First-principles data

[GGA-PBE] potassium lanthanum titanium oxide KLaTi₂O₆ [Amm2, orthorhombic], under +2.4% shear between [001] and [100]: strain energy E_s = 1.873 meV atom⁻¹, tangential stress = 2.074 GPa
[revTPSS] SiSn [C222, orthorhombic]: mean density of states in a window of roughly ±0.4 eV centred on E_F = 0.428 states/eV per atom
[GGA-PBEsol] pyrite-type CdSe2 [Pa-3]: average volume per atom = 24.1 Å3/atom
[GGA-PBE] Au4In7Bi [Amm2], +0.8% biaxial strain in the (100) plane: average volume per atom = 25.6 Å3/atom
[GGA-PBEsol] intermetallic MnCoFe₆ [Pmm2, orthorhombic], pressurized to 8 GPa: lattice constant a = 3.834 Å, lattice parameter b = 4.844 Å, unit-cell edge length c = 4.198 Å, volumetric mass density = 9.561 g/cm^3, mean nearest-neighbor separation = 2.370 Å, minimum distance from Mn to its nearest neighbors = 2.377 Å
[PBE+D3(BJ)] Ga₅PAs₃Sb [Cm, monoclinic] (remark: doubtful: the gap is so narrow that the bands may be inverted): directionally averaged hole effective mass (harmonic mean) = 0.050 m_e
[CHGNet 0.3.0 (machine-learned potential)] Ba2RuNbO6 [P4/mmm]: average volume per atom = 14.0 Å3/atom
[GGA-PBEsol] TiCoSi [P-62m], +1% uniaxial strain along [1-100]: lattice constant a = 5.998 Å, unit-cell edge length c = 3.666 Å, volumetric mass density = 5.918 g/cm^3, mean nearest-neighbor separation = 2.391 Å, minimum distance from Si to its nearest neighbors = 2.307 Å, longest center-to-vertex distance in the Si coordination polyhedron = 2.595 Å
[GGA-PBE] lanthanum cerium nickel oxide LaCeNiO₄ [I4mm, tetragonal], biaxial ε_∥ = -1.5%, (001) plane (remark: doubtful): lattice constant a = 3.691 Å, unit-cell edge length c = 13.28 Å, volumetric mass density = 7.377 g/cm^3, mean nearest-neighbor separation = 2.089 Å, minimum distance from O to its nearest neighbors = 1.846 Å, longest center-to-vertex distance in the O coordination polyhedron = 2.462 Å
[rev-vdW-DF2] cadmium tin sulfide CdSnS₂ [R3m, rhombohedral] (remark: doubtful): electron effective mass = 0.60 m_e
[PET-OMAD-S (machine-learned potential)] potassium lithium palladium bromide KLiPdBr₄ [Pmmm, orthorhombic] (remark: without LO-TO splitting): highest Γ-point phonon frequency = 264 cm-1
[PBE+D3(BJ)] Ta2NiS5 [Cmcm], +1% biaxial strain in the (010) plane, other dimensions held: strain energy E_s = 2.259 meV atom⁻¹, mean in-plane stress (negative in compression) = 1.792 GPa
[GGA-PBE] intermetallic WPt [P4/mmm, tetragonal], uniaxial strain ∥ [110]: -4.5%, transverse dimensions constant: mean density of states in a window of roughly ±0.2 eV centred on E_F = 0.666 states/eV per atom, mean Fermi velocity ⟨v_F⟩ = 4.918 10⁵ m/s, strain energy E_s = 43.56 meV atom⁻¹, σ_uniaxial (tensile > 0) = -20.60 GPa
[GGA-PBEsol] Ge5Sn7 [Pmm2]: average volume per atom = 29.5 Å3/atom
[r²SCAN] tetragonal rutile SnO₂: shear modulus (VRH average) = 98.13 GPa, E_Hill = 254.3 GPa, c11 = 254.0 GPa, c12 = 174.9 GPa, c13 = 152.0 GPa; vs measured: shear modulus 101 GPa (single crystal, Voigt-Reuss-Hill average of ultrasonic elastic constants), Young's modulus 262 GPa (single crystal, Voigt-Reuss-Hill average of ultrasonic elastic constants), C11 261.7 GPa (single crystal), C12 177.2 GPa (cassiterite (rutile structure), 298 K), C13 155.5 GPa (cassiterite (rutile structure), 298 K)
[PET-OMat-S (machine-learned potential)] intermetallic PtAg₄ [Im3̄m, cubic]: frequency of the lowest Γ-point optical mode (negative values denote imaginary frequencies) = -33.63 cm-1
[GGA-PBEsol] CdSiN₂ [R3m, rhombohedral]: frequency of the lowest Γ-point optical mode (negative values denote imaginary frequencies) = 114.5 cm-1
[r²SCAN] ZrSSe, 2D sheet, isotropic in-plane strain of -1.5%: directionally averaged hole effective mass (harmonic mean) = 0.225 m_e, strain energy E_s = 5.550 meV atom⁻¹, avg. in-plane σ_2D (tension > 0) = -1.460 N/m
[GW (G0W0 from PBEsol)] HT-CoLiO₂, +4.5% axial strain in the [0001] direction: calculated minimum direct energy gap = 1.876 eV
[GGA-PBE] zinc hafnium tin oxide Zn₂HfSnO₆ [P2₁/c, monoclinic], biaxial ε_∥ = -1.5%, (010) plane: calculated E_g = 2.66 eV
[LDA] intermetallic SnPb₃ [P4̄m2, tetragonal]: mean density of states in a window of roughly ±0.2 eV centred on E_F = 0.264 states/eV per atom
[r²SCAN] ThCN [C2/m, monoclinic], under biaxial strain of +2% in the (100) plane, other dimensions fixed: strain energy E_s = 10.28 meV atom⁻¹, mean in-plane stress (negative in compression) = 4.518 GPa
[SevenNet-0 (machine-learned potential)] SrCaSn2O6 [P4/mmm]: shear modulus (VRH average) = 78.60 GPa, E_Hill = 199.3 GPa, c11 = 271.9 GPa, c12 = 80.43 GPa, c13 = 77.04 GPa, c33 = 273.2 GPa
[GGA-PBEsol] Ca3SbN [Pm-3m], +1% uniaxial strain along [110]: average volume per atom = 22.3 Å3/atom; vs measured: unstrained Ca3SbN (Pm-3m): volume 22.87 Å³/atom (diffraction)